Simulation summary

ordered Cd0.5Zn0.5S [P-4m2], under 1.5 GPa pressure / hybrid DFT (HSE06) / calculated band gap 2.63 eV
Sc2Ti2SiGe [Imma] / vdW-DF3-opt2 / volume per atom 18.0 Å3/atom
MnPbF6 [P-1], in the MnSnF6 lattice / HISS / largest on-site spin moment 2.671 Bohr magnetons
SrAlSiO4F [C2/c] / hybrid DFT (HSE06) / calculated band gap 6.97 eV
Nb7Au [P4/mmm], under 4 GPa pressure / GFN1-xTB (tight binding) / volume per atom 17.3 Å3/atom
SrPbC4N4S4 [C2] / DFT (PBEsol) / K0 28 GPa
ordered Sn0.4Si0.5Ge0.1 [Imm2] / hybrid DFT (HSE06) / energy relative to the composition-weighted average of Sn2Si3 and Sn2Ge3 in their Imm2 forms 3.301 meV per atom
Ti2MoNi [Fm-3m] / RPA@r²SCAN / formation energy from the elements -0.24 eV/atom
Sr2Ni2Ru2Si3Ge [C2], (001) biaxial strain, ε∥ = +1.5%, ε⊥ = 0 / HSE12s+SOC / calculated band gap 0.00 eV
WNbMoAl [P4mm] / HSEsol / electronic density of states near the Fermi level (within about 0.2 eV) 0.548 states/eV per atom
B20 iron monosilicide / DFT (r2SCAN) / calculated band gap 0.33 eV [experiment: band gap = 0.06 eV (B20 cubic chiral, single crystal, electrical resistivity)]
NiCu [Pm-3m] / DFT (PBEsol) / net magnetization 0.08 μB/atom
ZrRh2 [P63/mmc] / hybrid DFT (HSE06) (remark: without LO-TO splitting) / highest optical phonon frequency at Γ 212 cm^-1
ordered ScGa0.5Al1.5 [R-3m] / PET-MAD-S 1.6 (machine-learned potential) / elastic stiffness coefficient c44 77.21 GPa / νH 0.202 / polycrystalline longitudinal sound velocity 7.172 km/s / aggregate shear-wave velocity VS 4.385 km/s / Debye temperature from elastic constants 555.6 K
Cu2AlGa3O8 [R-3m] / DFT (r2SCAN) / spin polarization ratio near the Fermi energy -90.10 % / largest on-site spin moment 0.694 Bohr magnetons
ordered Ga0.4Al0.6N [Imm2], under 20 GPa pressure / rMGGAC / calculated direct band gap 4.213 eV [experiment: Ga0.4Al0.6N (alloy, P63mc): band gap = 5.0 eV (film, 10 K, band-edge photoluminescence peak)]
Al2Se5 [I4/m] / DFT (r2SCAN) / lowest optical-branch frequency at the BZ center (negative for an imaginary mode) 93.60 cm^-1 / average high-frequency dielectric constant 8.183 / orientationally averaged refractive index in the long-wavelength limit 2.861 / birefringence n∥ − n⊥ relative to the optic axis -0.723
CuMoO4-III [P-1], -3% biaxial strain in the (010) plane / DFT (PBEsol) (remark: not the ground state; doubtful: two programs disagree under PBEsol) / net magnetization 0.00 μB/atom
ordered Si0.5Ge0.5 [P-6m2] / DFT-LDA / volume per atom 20.9 Å3/atom
YRh2B2C [Fmmm] / DFT (PBEsol) / volume per atom 12.0 Å3/atom
VP2 [C2/m], +1.6% uniaxial strain along [001], other dimensions held / PBEsol+DMFT / largest paramagnetic-state d-shell local moment at long times 0.059 Bohr magnetons / maximum equal-time d-shell moment 1.794 Bohr magnetons / effective mass enhancement 1.163
Au2CrO2 [P-3m1], biaxial ε∥ = -1%, (0001) plane / r²SCAN+rVV10 / spin polarization ratio near the Fermi energy 86.13 % / largest on-site spin moment 2.381 Bohr magnetons / strain-induced change in total energy 2.708 meV per atom / ⟨σ∥⟩ (tension positive) -3.354 GPa
HgTlBiSnBr4 [Cm] / DFT (r2SCAN) (remark: doubtful) / electron effective mass 0.33 m0
lutetium sesquisulfide [Pnma] / rVV10 / volume per atom 20.8 Å3/atom